First-principles data

Crystal  Symmetry  System  experiment  Method  Result
TaTc  Pm-3m, No. 221  -  -  r2SCAN, from the optical spectrum  Drude plasma frequency 5.40 eV
Zn2GaAl  R-3m  -  -  r2SCAN+rVV10  ΔEf 0.05 eV per atom
SrInSn4  Immm, No. 71  (100) facet  -  DFT-r2SCAN  surface energy σ 0.53 J/m²
CoFeVO4  P4_1, No. 76  -  -  r2SCAN+U  bulk elastic modulus 195 GPa
CsGaTe2  I4/mcm, No. 140  -  -  r2SCAN+rVV10  mass per unit volume 5.21 g/cm3; formation energy with respect to competing phases 34 meV/atom; energy of cohesion 3.07 eV per atom
RbH  P6_3/mmc, No. 194  -  RbH (Fm-3m): optical gap 4.91 eV (at an unstated temperature, by optical transmission)  DFT-HSE06  calculated minimum direct energy gap 3.77 eV
InGa2SnO6  Pnnm  (100) surface  -  DFT-r2SCAN  surface energy σ 0.44 J/m²
NaLuMg2Cd4Te8  P-3m1, No. 164  -  -  DFT-HSE06  calculated band-gap energy 2.00 eV